DFT results

formula	space group	system	theory	remark	result	experimental value
ordered Hf0.5Ti0.5S0.5Se1.5	Pm	sheet, 1L	r²SCAN+rVV10	-	CBM depth below vacuum 5.5 eV	-
ordered Hf0.5Zr0.25Ti0.25O2	I-4	-	r²SCAN+SOC	-	volume 11 Å³/atom	-
AlScO3	R3c	(11-20) face, 5.1-Å-thick slab	PBE	-	ionization energy 6.4 eV	-
SnHf3Se2S6	C2/m	-	PBEsol	doubtful: it includes the strain energy of another functional's geometry	formation energy per atom -1.2 eV/atom	-
Na2Bi2S3Te	Cm	(010) surface, 10.4 Å film	RPBE	-	calculated electronic band gap 1.0 eV	-
ZnCuS2	P3m1	Ag replacing Cu (Ag_{Cu}), +2% biaxial strain in the (0001) plane, 1/9 doping	PBEsol	-	D(E) averaged from about 0.4 eV below to about 0.4 eV above EF 0.497 states/eV per atom	-
InGaAsSb	R3m	(11-20) surface, 6.6 Å film	PBEsol	-	ionization energy 4.8 eV	-
PdFe	R-3m	(11-20) face, 6.8-Å-thick slab	PBE	doubtful	spin polarisation near the Fermi level -62.54 %	-
Al2GaAs2P	P3m1	-	HSE06@PBE	-	calculated Eg^dir 2.197 eV	-
ordered ZrS1.5Te0.5	P3m1	ε_biaxial = +3%, strain plane (0001) in the ordered-cell basis	LDA	-	D(E) averaged from about 0.4 eV below to about 0.4 eV above EF 0.525 states/eV per atom	-
ordered Sc0.5In0.25Ga0.25N	I4/mmm	-	LAK	doubtful: it includes the strain energy of another functional's geometry	formation energy per atom -1.0 eV/atom	-
PdZrCu2	P4/mmm	-	PET-OMat-S (machine-learned potential)	doubtful: the cell and its end members may not have kept one structure	energy of mixing ΔE_mix (reference states: CuZr and CuPd, both in space group Pm-3m) -2.879 meV per atom	-
NiCoFe	Imm2	(010) face, 7.0-Å-thick slab	PBEsol	-	specific surface energy 2.8 J/m2	-
CsCl-type AlCo	-	neutral Al antisite on the Co site (Al_{Co}), cell size N_atoms = 32	PBE	doubtful: the average over energy may be far from the value at the Fermi level itself, and can even change the other way	D(E) averaged from about 0.4 eV below to about 0.4 eV above EF 0.495 states/eV per atom	-
ScBi2SbSe2Te4	-	neutral Te vacancy (V_{Te}) (next to 1 Sb and 2 Sc) in a sheet, cell size N_atoms = 20	HSE06	-	ionization energy 5.3 eV	-
SnTaS2Se2	Pm	neutral S antisite on the Se site (S_{Se}) (next to 2 Sn and 1 Ta), 24-atom supercell, referenced to the pure elements	vdW-DF2	doubtful: it includes the strain energy of another functional's geometry	ΔEf -0.7 eV	-
BiSbTe3	P2/m	sheet, 1L	LDA	-	CBM depth below vacuum 4.5 eV	-
LuLa3O6	Cm	(010) face, 5.8-Å-thick slab	SevenNet-l3i5 (machine-learned potential)	doubtful: the cell's symmetry or starting geometry may have kept it from a lower structure	specific surface energy 0.8 J/m2	-
ordered LiCl0.75I0.25	R-3m	-	PBE	-	unit-cell edge length a 3.827 angstrom; cell length c 37.08 angstrom; density ρ 2.764 g/cm³; average nearest-neighbor distance 2.668 angstrom; mean bond length at the I site for 6-fold coordination 2.883 angstrom	-
AgLi2F4	C2/c	Mg replacing Li (Mg_{Li}) (site 1 of 2), dopant: Mg, 25%	PBE	-	unit-cell edge length a 11.58 angstrom; b-axis lattice constant 6.028 angstrom; cell length c 5.129 angstrom; doped-site bond distance d_avg, averaged over the 6 nearest neighbours 2.003 angstrom; volumetric strain based on volume per atom 5.091 %	-
B-type Sc2O3	C2/m	-	PET-MAD-S 1.6 (machine-learned potential)	-	volume 11 Å³/atom	Sc2O3 (Ia-3): volume 11.89 Å³/atom (296 K, diffraction)
zincblende HfC	-	-	PBEsol	doubtful	formation energy per atom -0.3 eV/atom	HfC (Fm-3m): formation enthalpy -208 kJ/mol (298 K)
Cd2ZnSeTe2	Imm2	(010) surface, 4.3 Å film	PBEsol	-	calculated Eg^dir 1.533 eV	-
ordered PtS0.5SeTe0.5	P3m1	neutral Pt vacancy (V_{Pt}) (next to 6 Se), 24-atom supercell, referenced to the pure elements	PBE+D3(BJ)	doubtful: it relaxed to a cell whose proportions differ from the given one's by over 8%	ΔEf 2.3 eV	-